crystal  space group  system  measured  functional  V/N [Å³ per atom]
Ge₃C  P3m1  -  -  DFT (LDA)  16.2
Tb₅Mn₁₅B₄  P4/mmm  -  -  DFT-PBE  14.6
HfNb₂N₃  P4/mmm  -  -  DFT (r2SCAN)  11.0
Si₂GeO₆  C222  (010) plane strained biaxially by +2%  -  rigid-ion Morse (force field)  15.1
Sn₂GeSi  Cm  under uniaxial strain of -0.8% in the [100] direction  -  GFN1-xTB (tight binding)  27.7
GeSiO₄  P321  -  -  DFT (r2SCAN)  16.7
SnGe  P3m1  -  -  DFT (r2SCAN)  23.7
Sn₂HfRuO₆  P4/mmm  -  -  DFT-PBEsol  12.8
Pt3S2Se4  P-3m1  -  -  PBE+D3(BJ)  18.9
B20 CoSi  P213  +1% biaxial strain in the (001) plane  -  DFT-PBE  11.0
In3PAsSb  Cm  -1.2% biaxial strain in the (100) plane  -  DFT-PBE  30.6
TaVO5  Cmmm  at 6 GPa  TaVO5 (Pnma) at ambient pressure: volume 16.19 Å³/atom (diffraction)  CHGNet 0.3.0 (machine-learned potential)  16.7